DFT results

[DFT (PBEsol)] tetragonal FeNO2Sr in P4/mmm, No. 123, under an applied pressure of 5 GPa: atomic volume = 10.7 Å³/atom
[DFT (PBE)] orthorhombic Ba3O9Sn2Zr in Cmmm, No. 65: largest Ba–ligand distance in the first coordination shell = 2.998 angstrom
[DFT (PBE)] orthorhombic NbO4Tl in Cmmm, No. 65 (remark: without LO-TO splitting): ω_max(Γ) = 715 cm^-1
[DFT (PBE)] Sc2Cr5B2C2 in Pbam: largest on-site spin moment = 0.240 Bohr magnetons
[SevenNet-l3i5 (machine-learned potential)] RbNb4O5F in P4/mmm: B0 = 141 GPa
[r2SCAN+D3(BJ)] Al2PAs in P3m1, on the lattice of Ga2PAs: conduction-band effective mass = 0.39 m0
[DFT-LDA] MgCd2Zn2Te5 in Imm2, +2% biaxial strain in the (001) plane: harmonic mean of the directional hole effective masses = 0.210 m0
[DFT-LDA] orthorhombic O9Pb3SnTi2 in Pmm2, No. 25: computed band gap = 2.07 eV
[Stillinger-Weber (force field)] Cd2HgS2Se in P3m1: single-crystal elastic constant C44 = 29.06 GPa, Poisson's ratio (Voigt–Reuss–Hill average) = 0.268, polycrystalline longitudinal sound velocity = 4.085 km/s, shear sound speed (polycrystalline) = 2.299 km/s, Debye temperature from elastic wave velocities = 257.4 K
[rev-vdW-DF2] monoclinic Cr3O12W in Pm, No. 6, +2.4% biaxial strain parallel to (001): ΔE vs. the undeformed cell = 3.772 meV atom⁻¹, half-trace of the in-plane stress tensor (compression negative) = 2.228 GPa
[DFT-LDA] LiO in P42/mmc, on the lattice of AgO (remark: without LO-TO splitting): ω_max(Γ) = 352 cm^-1 [experiment: unstrained LiO (P63/mmc): highest zone-centre phonon = 790 cm⁻¹ (powder, Raman)]
[HSE06@PBE] CdZn3S2Te2 in Cmm2, -1% biaxial strain in the (010) plane: computed Eg^dir = 1.458 eV
[GW (G0W0@PBEsol)] trigonal C2SiSn in P3m1, No. 156: computed band gap = 1.64 eV
[DFT (PBEsol)] orthorhombic AgAuCu2 in Pmm2, No. 25: atomic volume = 14.4 Å³/atom
[MACE-MPA-0 (machine-learned potential)] rhombohedral InN4ScY2 in R3m, No. 160: atomic volume = 13.5 Å³/atom
[r2SCAN meta-GGA] WSiC2 in P3m1 (remark: doubtful: it includes the strain energy of another functional's geometry): formation energy = 0.17 eV per atom